First-principles data

marcasite-type ruthenium diantimonide was studied in GGA-PBEsol, where its cell volume per atom equals 21.0 Å³ per atom. Experimentally, it has a volume of 21.05 Å³/atom (diffraction).
PtPd2NiSi4 in Pm (-1% biaxial strain in the (001) plane) was studied in LDA, where its cell volume per atom equals 13.6 Å³ per atom.
Pt6GeSb in I4mm, No. 107 was studied in GGA-PBE, where its cell volume per atom equals 16.6 Å³ per atom.
Within PET-MAD-S 1.6+D3(BJ) (machine-learned potential), platinum disulfide in P-3m1, No. 164 (-1.6% [1-100] uniaxial strain) (remark: doubtful: it relaxed to a cell whose proportions differ from the given one's by over 8%) is found to have a cell volume per atom of 18.5 Å³ per atom. Experiment gives unstrained PtS2 (P-3m1) a volume of 18.26 Å³/atom (diffraction).
HfNbC2 in P4/mmm was studied in r²SCAN, where its cell volume per atom equals 11.8 Å³ per atom.
SrPbTi2O6 in I4mm, No. 107 (+1.5% [100] uniaxial strain) was studied in GGA-PBE, where its cell volume per atom equals 12.9 Å³ per atom.
Ir2NiAgAl8 in C222 was studied in GGA-PBEsol, where its cell volume per atom equals 15.5 Å³ per atom.
Within PET-OMat-S (machine-learned potential), chromium disulfide in Fd-3m, No. 227 is found to have a cell volume per atom of 17.9 Å³ per atom.
PbPdS2 in Imma (at 8 GPa) was studied in PET-MAD-S 1.6 (machine-learned potential), where its cell volume per atom equals 19.4 Å³ per atom.
Within LDA, AlBAs2 in Pmma is found to have a cell volume per atom of 20.1 Å³ per atom.
CrVO3 in R3c, No. 161 (-0.5% (0001) biaxial strain) was studied in PET-OMat-S (machine-learned potential), where its cell volume per atom equals 10.5 Å³ per atom.
Within r²SCAN, BaZrO2Se in P4/mmm, No. 123 (under 2.5 GPa) is found to have a cell volume per atom of 19.3 Å³ per atom.
α-aluminum was studied in r2SCAN+D4, where its cell volume per atom equals 15.7 Å³ per atom. In experiments on it, the volume is 16.60 Å³/atom (diffraction).
ordered PbZr0.5Ti0.5O3 in Cm, No. 8 was studied in BLYP, where its cell volume per atom equals 14.9 Å³ per atom.
Within LDA, scandium aluminate in R3m, No. 160 is found to have a cell volume per atom of 10.7 Å³ per atom. In experiments on ScAlO3 (Pnma), the volume is 9.30 Å³/atom (293 K, diffraction).
HfZrWC in P-6m2, No. 187 was studied in GGA-PBEsol, where its cell volume per atom equals 16.0 Å³ per atom.
Within SevenNet-l3i5 (machine-learned potential), ordered Ba0.5Ca0.5TaO3 in P4/mmm, No. 123 (under 10 GPa) is found to have a cell volume per atom of 12.9 Å³ per atom.
Within GGA-PBEsol, LiOsSn2O6 in Fm-3m is found to have a cell volume per atom of 11.7 Å³ per atom.
ordered Ti0.5Zr0.5N in P-6m2, No. 187 was studied in GGA-PBEsol, where its cell volume per atom equals 10.6 Å³ per atom.
Within SevenNet-0+D3(BJ) (machine-learned potential), spinel magnesium thioaluminate is found to have a cell volume per atom of 18.4 Å³ per atom. As measured, MgAl2S4 (Pnma) has a volume of 19.10 Å³/atom (diffraction).
ordered CdS0.5Se0.5 in P-4m2, No. 115 (+3% (001) biaxial strain) was studied in RPBE, where its cell volume per atom equals 29.3 Å³ per atom.
Mg10AlAs in Amm2 was studied in MACE-MPA-0 (machine-learned potential), where its cell volume per atom equals 21.7 Å³ per atom.
Within SevenNet-l3i5 (machine-learned potential), ordered PtGe0.25Si0.75 in Pm, No. 6 is found to have a cell volume per atom of 15.9 Å³ per atom.
MoReS4 in P-6m2, No. 187 was studied in vdW-DF, where its cell volume per atom equals 19.9 Å³ per atom.